{"formula": "ZrTaSi2 (zirconium tantalum silicide)", "sg": "#166", "xc": "DFT-PBE", "V/N [Å³ per atom]": 18}
{"formula": "LaIr3Ge2 (lanthanum iridium germanide)", "sg": "#191", "xc": "optB88-vdW", "V/N [Å³ per atom]": 18}
{"formula": "TiSiO4", "sg": "P-3m1", "xc": "DFT-r2SCAN", "V/N [Å³ per atom]": 20}
{"formula": "ZnGeN2", "sg": "#156", "xc": "MACE-MPA-0 (machine-learned potential)", "V/N [Å³ per atom]": 12, "measured": "ZnGeN2 (Pna21): volume 11.40 Å³/atom (diffraction)"}
{"formula": "Ag", "sg": "Fm-3m", "case": "at 4 GPa", "xc": "optB88-vdW", "V/N [Å³ per atom]": 18, "measured": "Ag (Fm-3m) at ambient pressure: volume 17.05 Å³/atom (293 K, diffraction)"}
{"formula": "SnTe", "sg": "R3m", "xc": "DFT-r2SCAN", "V/N [Å³ per atom]": 33, "measured": "SnTe (Fm-3m): volume 31.11 Å³/atom (diffraction)"}
{"formula": "LiCr3O8 (lithium chromium oxide)", "sg": "#58", "case": "uniaxial strain ε = -1% along [001]", "xc": "PET-OMat-S (machine-learned potential)", "remark": "not the ground state", "V/N [Å³ per atom]": 12}
{"formula": "CuZnO2", "sg": "P3m1", "xc": "PBE+D3(BJ)", "V/N [Å³ per atom]": 12}